Simulation summary

crystal & space group & method & theoretical E_g^dir (with SOC) [eV] & lab value \\
\hline
Ag3HfSe8Y3 & R-3m & r2SCAN+rVV10 & 1.43 & - \\
KNa2Sn2Cl7 & Imm2 & r2SCAN+rVV10 & 1.96 & - \\
BiNaSSe & R3m & r2SCAN+rVV10 & 1.15 & - \\
Cl6InRb2Tl3 & C2/m & r2SCAN+rVV10 & 2.56 & - \\
paracostibite cobalt sulfoantimonide & - & r2SCAN & 0.72 & band gap 0.69 eV (polycrystal, Arrhenius slope of the intrinsic resistivity above 700 K) \\
Au5O2Rb7 & Immm & r2SCAN & 0.77 & - \\
CaGaIO6 & P-31c & r2SCAN & 3.59 & - \\
PbB4S7 & Pmn21 & r2SCAN & 2.61 & - \\